Calculated properties

At the PBEsol level, ordered Ga0.75Al0.25As (space group R3m, No. 160) shows a calculated largest gap near EF of 0.613 eV and a calculated energy separation between the highest filled and lowest empty states of 0.613 eV. In the lab, Ga0.75Al0.25As (alloy, F-43m) shows a band gap of 1.81 eV (film, 300 K, direct, reflectivity).
According to PBEsol, V_{Bi} (q = 0) in hexagonal Na3Bi (space group P63/mmc, No. 194) (24-atom cell) has a calculated largest gap near EF of 0.446 eV and a calculated energy separation between the highest filled and lowest empty states of 0.000 eV. Measurements on Na3Bi (6-layer polytype, P63/mmc) find a band gap of 0.07 eV (film, 3 layers, 4.5 K, scanning tunnelling spectroscopy).
At the PBE+D3(BJ) level, Cu_{i} (q = 0) in HfSSe (space group P3m1, No. 156) (27-atom cell) shows a calculated largest gap near EF of 0.533 eV and a calculated energy separation between the highest filled and lowest empty states of 0.000 eV.
According to optB88-vdW, InGaAl2O6 (space group R3, No. 146) has a calculated largest gap near EF of 3.138 eV and a calculated energy separation between the highest filled and lowest empty states of 3.138 eV.